Simulation summary

When LiAg23S8F8 (P1) is calculated with evGW0, the computed band gap is 1.77 eV.

When wurtzite-derived Zn2SbN3 is calculated with HSE06, the computed band gap is 1.51 eV. When Zn2SbN3 (alloy, P63mc) is measured, the band gap is 1.55 eV (film, 4.25 K, near-band-edge photoluminescence).

We ran HSE06 on thortveitite-type Sc2Ge2O7 (C2/m) and found that its computed band gap is 6.38 eV.

When Sn2Te2Se (Pnma) is calculated with HSEsol, the computed band gap is 0.12 eV.

We ran HSE06 on cubic PbHfO3 (Pm-3m) and found that its computed band gap is 3.51 eV. In experiments on PbHfO3 (perovskite, Pbam), the band gap is 3.4 eV (optical measurement).

We ran HSE06 on M-DyTaO4 (remark: 4f levels left out) and found that its computed band gap is 5.71 eV.

When Ba3Lu2O6 (Cmce) is calculated with r2SCAN, the computed band gap is 2.76 eV.

We ran r2SCAN+rVV10 on HgCd2Te3 (Cc) and found that its computed band gap is 0.59 eV.

When YFe2 (P63/mmc) is calculated with r2SCAN, the computed band gap is 0.00 eV.

When Ti5ON4 (Immm) is calculated with HSE06, the computed band gap is 0.00 eV.

We ran HSE06 on Pb3(BO3)2 (R-3) and found that its computed band gap is 2.87 eV.

When Rb2HgSnSe4 (I-42m) is calculated with HSE06, the computed band gap is 2.44 eV.

When Ti6BeTe2 (P-62m) is calculated with r2SCAN, the computed band gap is 0.00 eV.

We ran HSE06 on GeSb12O20 (I23) and found that its computed band gap is 3.32 eV.

We ran HSE06 on Ca6SiO8 (Fm-3m) and found that its computed band gap is 4.35 eV.

When cubic N2O4 (Im-3) is calculated with HSE06, the computed band gap is 4.41 eV.

We ran DD-RSH-CAM with spin-orbit coupling on PbGe2I6 (R-3m) and found that its computed band gap is 2.62 eV.

When Zr3Co8Al (R3m) is calculated with r2SCAN, the computed band gap is 0.00 eV.

We ran G0W0 with spin-orbit coupling on Ga4GeSb2Te (I-42m) and found that its computed band gap is 0.72 eV.

We ran HSEsol on BaY2PdO5 (P4/mbm) and found that its computed band gap is 4.11 eV.

We ran r2SCAN on Hf24GaGe15 (Imm2) and found that its computed band gap is 0.00 eV.

We ran QSGW on Ge2SiO6 (Ibam) and found that its computed band gap is 9.27 eV.

We ran HSE06 on AgGaTeS (Cc) and found that its computed band gap is 1.63 eV.

We ran HSE06 on MgSnO3 (R3c) and found that its computed band gap is 4.20 eV. In the lab, MgSnO3 (phase not stated) shows an optical gap of 3.38 eV (film, direct allowed, spray-deposited from 1:1 Mg:Sn solution, annealed at 500 C, Tauc plot).